DFT results

At the N12-SX level, the (010) surface of monoclinic SrGaTaO5 in #15 (9.2 Å slab) shows a theoretical smallest direct gap of 3.135 eV.
According to HISS, the (110) surface of monoclinic Sr2SiO4 in #11 (7.7 Å slab) has a theoretical smallest direct gap of 4.484 eV.
At the PBEsol level, the (100) surface of tetragonal Cs2PbF2Cl2 in #139 (9.7 Å slab) shows a theoretical smallest direct gap of 3.836 eV.
At the HISS level, the (10-10) surface of rhombohedral AcOH in #166 (4.8 Å slab) shows a theoretical smallest direct gap of 2.725 eV.
At the HSE06 level, the (010) surface of orthorhombic Cu2GeS3 in #44 (5.5 Å slab) shows a theoretical smallest direct gap of 1.069 eV. Experiment gives bulk Cu2GeS3 (Cc) a band gap of 1.59 eV (exciton photoluminescence).
According to r2SCAN, the (010) surface of YNbN2O in Pmc21 (12.3 Å film) has a theoretical smallest direct gap of 2.530 eV.
At the sX-LDA level, CsAg3Se2 in C2/m shows a theoretical smallest direct gap of 0.863 eV.
At the HSE12s level, the (10-10) surface of trigonal Cd6S2Se3Te in #157 (6.4 Å slab) shows a theoretical smallest direct gap of 2.690 eV.
According to HISS, the (001) surface of SrAuP in P213 (9.8 Å film) has a theoretical smallest direct gap of 1.167 eV.
At the HISS+SOC level, the (110) surface of cubic Cs2GeBr6 in #225 (15.1 Å slab) shows a theoretical smallest direct gap of 2.565 eV.
According to HISS, a thin film exposing the (010) face of YAlO3 (around 11 Å in thickness, indices relative to the ordered structure's axes) has a theoretical smallest direct gap of 6.110 eV.
At the HSE06+D3 level, a nanosheet of monoclinic Hf5S5Se3Te2 in #8 (number of layers: 1) shows a theoretical smallest direct gap of 0.831 eV.
At the HSEsol level, a nanosheet of monoclinic SbS2 in #12 (2 layers thick) shows a theoretical smallest direct gap of 1.936 eV.
According to HSEsol, monoclinic CsAuClF2 in #12 has a theoretical smallest direct gap of 2.708 eV.
According to HISS+SOC, the (110) surface of tetragonal Cs5HBr4 in #139 (10.7 Å slab) has a theoretical smallest direct gap of 3.909 eV.
At the HSE06 level, the (110) surface of MgCdTe2 in Pmn21 (11.9 Å film) shows a theoretical smallest direct gap of 2.603 eV.
At the r2SCAN level, the (001) surface of RhTaO4 in P2/c (10.2 Å film) shows a theoretical smallest direct gap of 0.945 eV.
According to HSE06, hexagonal KPbBi in #186 has a theoretical smallest direct gap of 0.572 eV.
At the HSE06 level, monoclinic RbZnI3 in #12 shows a theoretical smallest direct gap of 4.197 eV.
At the HSE06 level, the (11-20) surface of rhombohedral Al5P2AsSb2 in #160 (8.2 Å slab) shows a theoretical smallest direct gap of 1.769 eV.
At the sX-LDA level, CsAlTe2 in C2/c shows a theoretical smallest direct gap of 2.619 eV.
At the HSEsol level, the (010) surface of Cd2HgS2Se in Imm2 (6.3 Å film) shows a theoretical smallest direct gap of 1.996 eV.
At the rMS-RPBEl level, CsS3 in P-1 shows a theoretical smallest direct gap of 2.352 eV.
At the r2SCAN level, the (11-20) surface of rhombohedral FrLuS2 in #166 (6.0 Å slab) shows a theoretical smallest direct gap of 2.162 eV.